First-principles data

## Si₃C₂ (Cm), ε_biax = +1.6% in the (001) plane, all other strains zero
MEAM (force field) results
remark: doubtful: it relaxed to a cell whose proportions differ from the given one's by over 8%; without LO-TO splitting
maximum zone-center phonon frequency (no LO-TO splitting): 1088 cm^-1

## V2GeSi3 (Amm2)
r2SCAN+rVV10 results
density of electronic states g(E) within roughly 0.2 eV on either side of the Fermi level: 0.396 states/eV per atom

## POF (Pna2₁)
evGW0@PBEsol results
computed direct gap E_g,dir: 6.480 eV

## MgZr₃N (Pm3̄m), at the lattice parameters of MgTi₃N
N12 results
density of electronic states g(E) within roughly 0.2 eV on either side of the Fermi level: 0.342 states/eV per atom
isotropically averaged Drude plasma energy: 4.412 eV
mean ρ_0 × λ over crystal directions: 14.24 10⁻¹⁶ Ω m²

## Sc₄HfZrIn₂ (I4/mmm)
DFT-PBEsol results
polycrystalline longitudinal sound velocity: 4.626 km s⁻¹
isotropic aggregate V_S: 2.606 km s⁻¹
elastic Debye temperature θ_D: 307.4 K

## Zr₂N₂Te (P6₃/mmc)
MS-PBEl results
computed band-gap energy: 0.00 eV

## Ag₂HgSnS₄ (I4̄2m)
PET-MAD-S 1.6 (machine-learned potential) results
frequency of the lowest Γ-point optical mode (negative values denote imaginary frequencies): 22.37 cm^-1

## V₃Sb (Pm3̄n), at the lattice parameters of V₃Ge
LDA (VWN) results
computed band-gap energy: 0.00 eV
experiment: unstrained V3Sb (A15, Pm-3n): band gap 0 eV (a metal, no gap)

## BaRh₂Sb (R3̄m)
DFT-HSE06 results
elastic Debye temperature θ_D: 219.9 K

## post-perovskite MgGeO₃, ε_biax = -0.5% in the (100) plane
DFT-r2SCAN results
remark: without LO-TO splitting
maximum zone-center phonon frequency (no LO-TO splitting): 766 cm^-1
experiment: unstrained MgGeO3 (R-3): highest zone-centre phonon 722 cm⁻¹ (powder, Raman and infrared spectroscopy)

## Cd₂HgS₂Te (P3m1)
vdW-DF-cx results
E_f: -0.37 eV per atom

## ZrNb2CN2 (Imm2)
DFT-PBEsol results
density of electronic states g(E) within roughly 0.2 eV on either side of the Fermi level: 0.328 states/eV per atom
modulus of rigidity (Hill average): 171.0 GPa
Hill-averaged Young's modulus: 429.9 GPa
isotropically averaged Drude plasma energy: 6.796 eV
mean ρ_0 × λ over crystal directions: 8.612 10⁻¹⁶ Ω m²
ν_VRH: 0.257